Crystal & Symmetry & System & lab value & Functional & Remark & Result \\
\hline
Ta$_2$Nb$_4$C$_3$N$_3$ & P3m1 & substitutional silicon on the carbon site (Si$_\text{C}$) (site 3 of 3), 16.7% Si doping & - & DFT (PBE) & - & density of states N(E) averaged over approximately E$_F$ ± 0.4 eV 0.429 states/eV per atom \\
aluminum & - & - & plasma energy = 15.2 eV (from fit of measured dielectric function to free-electron model, optical), product of resistivity and mean free path = 7.6 10⁻¹⁶ Ω m² (single crystal, by Fuchs' model, residual resistivity against thickness) & r2SCAN meta-GGA & - & density of states N(E) averaged over approximately E$_F$ ± 0.4 eV 0.374 states/eV per atom; free-carrier plasma energy averaged over all directions 12.34 eV; direction-averaged resistivity scaling figure of merit (ρ$_{0λ}$) 5.375 10⁻¹⁶ Ω m² \\
ZrTiSi$_4$ & Amm2 & neutral vacancy on the titanium sublattice (V$_\text{Ti}$), supercell of 30 atoms & - & DFT-LDA & - & density of states N(E) averaged over approximately E$_F$ ± 0.4 eV 0.266 states/eV per atom \\
Cr3Si-type trimolybdenum silicide & - & substitutional arsenic on the silicon site (As$_\text{Si}$), substitution level 1/8 & - & r2SCAN meta-GGA & - & density of states N(E) averaged over approximately E$_F$ ± 0.4 eV 0.469 states/eV per atom \\
YNbSi4 & Amm2 & neutral C interstitial, 30-atom cell & - & r2SCAN meta-GGA & - & density of states N(E) averaged over approximately E$_F$ ± 0.4 eV 0.328 states/eV per atom \\
RuCo4Si10 & C2/m & Pd substituting for Co (site 1 of 2), 1 in 8 & - & DFT-LDA & - & density of states N(E) averaged over approximately E$_F$ ± 0.4 eV 0.397 states/eV per atom \\
Sn2GeSi5C4 & Pm & - & - & DFT (PBEsol) & - & density of states N(E) averaged over approximately E$_F$ ± 0.4 eV 0.202 states/eV per atom \\
MoVS4 & P-3m1 & neutral V vacancy, 48-atom cell & - & PBE+D3(BJ) & - & density of states N(E) averaged over approximately E$_F$ ± 0.4 eV 0.285 states/eV per atom; spin polarisation of the electronic states near the Fermi level -10.88 %; M$_{tot}$ per cell 2.891 μB; largest atomic spin magnetic moment 0.598 μB \\
RuSnSr$_{2}$O$_{6}$ & I4/m & nitrogen atom occupying an oxygen lattice site (6-fold site), N doping level: 16.7% & - & DFT (PBEsol) & - & density of states N(E) averaged over approximately E$_F$ ± 0.4 eV 0.441 states/eV per atom; spin polarisation of the electronic states near the Fermi level 24.44 %; M$_{tot}$ per cell 1.013 μB; largest atomic spin magnetic moment 0.554 μB \\
MoWSi4 & Cmmm & neutral Mo-on-W antisite, 36-atom cell & - & DFT-LDA & - & density of states N(E) averaged over approximately E$_F$ ± 0.4 eV 0.127 states/eV per atom \\
Be4ReGa & F-43m & Zn substituting for Ga, 1 in 4 & - & DFT (PBEsol) & - & density of states N(E) averaged over approximately E$_F$ ± 0.4 eV 0.470 states/eV per atom \\
SnSiGe$_2$ & R3m & - & - & r2SCAN meta-GGA & - & density of states N(E) averaged over approximately E$_F$ ± 0.4 eV 0.056 states/eV per atom \\
Nb$_4$C$_2$PS & P$\bar{6}$m2 & neutral vacancy on the carbon sublattice (V$_\text{C}$), +2.4% biaxial strain in the (0001) plane, 32-atom supercell & - & DFT (PBE) & - & density of states N(E) averaged over approximately E$_F$ ± 0.4 eV 0.395 states/eV per atom \\
SiSn & Cm & neutral Sn vacancy (site 5 of 5), 30-atom cell & - & r2SCAN+rVV10 & - & density of states N(E) averaged over approximately E$_F$ ± 0.4 eV 0.184 states/eV per atom \\
CoNiSi$_2$ & Pmn2$_1$ & substitutional antimony on the silicon site (Sb$_\text{Si}$) (site 2 of 2), with 25% antimony and -1.5% equibiaxial strain parallel to (100) in the ordered crystal's frame & - & r2SCAN meta-GGA & - & density of states N(E) averaged over approximately E$_F$ ± 0.4 eV 0.298 states/eV per atom \\
MgCdTe$_2$ & P4/mmm & substitutional bismuth on the cadmium site (Bi$_\text{Cd}$), substitution level 1/8 & - & TPSS & - & density of states N(E) averaged over approximately E$_F$ ± 0.4 eV 0.104 states/eV per atom \\
TiVO$_4$ & Pmc2$_1$ & - & - & DFT (PBEsol) & - & density of states N(E) averaged over approximately E$_F$ ± 0.4 eV 0.252 states/eV per atom; spin polarisation of the electronic states near the Fermi level 64.91 %; largest atomic spin magnetic moment 0.965 μB \\
Y$_6$FeCu$_3$ & P$\bar{6}$ & - & - & DFT (PBE) & - & density of states N(E) averaged over approximately E$_F$ ± 0.4 eV 1.113 states/eV per atom; spin polarisation of the electronic states near the Fermi level -3.86 %; largest atomic spin magnetic moment 1.595 μB \\
ZrTaC2 & P4/mmm & - & - & revTPSS & doubtful & density of states N(E) averaged over approximately E$_F$ ± 0.4 eV 0.282 states/eV per atom \\
TiMoSSe3 & P3m1 & neutral Se vacancy (site 5 of 6), 36-atom cell & - & GFN1-xTB (tight binding) & doubtful: it relaxed to a cell whose proportions differ from the given one's by over 8% & density of states N(E) averaged over approximately E$_F$ ± 0.4 eV 0.566 states/eV per atom \\
α-gallium & - & substitutional mercury (Hg$_\text{Ga}$), substitution level 1/32 & - & DFT (PBE) & - & density of states N(E) averaged over approximately E$_F$ ± 0.4 eV 0.253 states/eV per atom \\
Cs2TaCl6 & Fm-3m & - & - & TPSS & doubtful: the average over energy may be far from the value at the Fermi level itself, and can even change the other way & density of states N(E) averaged over approximately E$_F$ ± 0.4 eV 0.556 states/eV per atom \\
TiNbRu4Al2 & R-3m & - & - & rev-vdW-DF2 & doubtful & density of states N(E) averaged over approximately E$_F$ ± 0.4 eV 0.451 states/eV per atom \\
In$_2$GaSb$_3$ & P3m1 & - & - & AM05 & - & density of states N(E) averaged over approximately E$_F$ ± 0.4 eV 0.043 states/eV per atom \\
SrGa$_2$H$_2$ & P$\bar{3}$m1 & substitutional tantalum on the strontium site (Ta$_\text{Sr}$), substitution level 1/8 & - & DFT (PBEsol) & - & density of states N(E) averaged over approximately E$_F$ ± 0.4 eV 0.171 states/eV per atom \\
VSiC2 & R3m & Fe substituting for V, 1 in 7 & - & r2SCAN meta-GGA & - & density of states N(E) averaged over approximately E$_F$ ± 0.4 eV 0.365 states/eV per atom; spin polarisation of the electronic states near the Fermi level -24.54 %; M$_{tot}$ per cell 1.856 μB; largest atomic spin magnetic moment 2.798 μB \\
Cu2Sb-type manganese aluminum germanide & - & neutral antisite manganese on the aluminum sublattice (Mn$_\text{Al}$), supercell of 24 atoms & - & r2SCAN meta-GGA & - & density of states N(E) averaged over approximately E$_F$ ± 0.4 eV 0.378 states/eV per atom; spin polarisation of the electronic states near the Fermi level 13.73 %; M$_{tot}$ per cell 21.5 μB; largest atomic spin magnetic moment 3.774 μB \\
Ge$_7$C & P3m1 & neutral vacancy on the germanium sublattice (V$_\text{Ge}$) (site 7 of 7), supercell of 32 atoms & - & GFN1-xTB (tight binding) & - & density of states N(E) averaged over approximately E$_F$ ± 0.4 eV 0.250 states/eV per atom \\
Li2Fe2PAs & P4mm & - & - & DFT (PBE) & doubtful: the average over energy may be far from the value at the Fermi level itself, and can even change the other way & density of states N(E) averaged over approximately E$_F$ ± 0.4 eV 0.546 states/eV per atom \\
WAl$_4$ & P1 & neutral vacancy on the aluminum sublattice (V$_\text{Al}$) (site 1 of 7), supercell of 30 atoms & - & r2SCAN meta-GGA & doubtful & density of states N(E) averaged over approximately E$_F$ ± 0.4 eV 0.394 states/eV per atom \\
Fe$_2$Pt$_3$Ni$_3$ & P$\bar{4}$m2 & - & - & DFT (PBE) & - & density of states N(E) averaged over approximately E$_F$ ± 0.4 eV 0.946 states/eV per atom; spin polarisation of the electronic states near the Fermi level -49.76 %; largest atomic spin magnetic moment 3.106 μB \\
α-titanium & - & neutral interstitial oxygen (O$_\text{i}$), supercell of 36 atoms & - & DFT (PBEsol) & - & density of states N(E) averaged over approximately E$_F$ ± 0.4 eV 1.143 states/eV per atom \\